Calculated properties

We ran WC on Ti4TaCo3 (space group P4/mmm) (+1.6% [110] uniaxial strain, lateral dimensions fixed) and found that its calculated band gap is 0.00 eV. We ran DFT-PBEsol on HfIrCo4 (space group F-43m) and found that its lowest optical phonon at the zone centre (negative if imaginary) is 124.2 cm⁻¹. When MnPtNi2 (space group C2/m) is calculated with WC, the calculated band gap is 0.00 eV. We ran LDA (VWN) on ZnRhCuSi (space group F-43m) and found that its density of states within about 0.2 eV of the Fermi level is 0.424 states/eV per atom and its mean Fermi velocity is 7.168 10⁵ m/s. When Hf2N2S (space group Immm) (-3.6% [010] uniaxial strain, lateral dimensions fixed) is calculated with DFT-PBEsol, the mean distance to the nearest neighbour is 2.183 Å, the shortest distance from Hf to its first shell of neighbours is 2.076 Å and the longest distance from Hf to its first shell of neighbours is 2.115 Å. We ran HISS on TaSn (space group I4/mmm) and found that its density of states within about 0.2 eV of the Fermi level is 0.533 states/eV per atom and its mean Fermi velocity is 4.533 10⁵ m/s. We ran MACE-MPA-0 (machine-learned potential) on pyrite-type germania and found that its volume is 9.0 Å³ per atom. In experiments on GeO2 (P42/mnm), the volume is 9.20 Å³/atom (diffraction). We ran rVV10 on InAlSe3 (space group C2/m) (1.5 GPa) and found that its lowest optical phonon at the zone centre (negative if imaginary) is 38.49 cm⁻¹. We ran DFT-HSE06 on Ba4P2S (space group Cmce) and found that its volume is 38.5 Å³ per atom. We ran DFT (LDA) on Y6InBiO2 (space group Fm-3m) and found that its formation energy is -1.65 eV per atom. We ran OFR2 on CdAsO2Cl (space group P2_1/m) and found that its volume is 16.7 Å³ per atom. When Nb6C3N2 (space group C2/m) is calculated with DFT-r2SCAN, the calculated band gap is 0.00 eV.